TiZrSe$_{4}$ (I$\bar{4}$m2) by PBEsol → average volume per atom 23.5 A^3/atom [experimental value: TiZrSe4 (P2/m): volume 23.13 Å³/atom (diffraction)]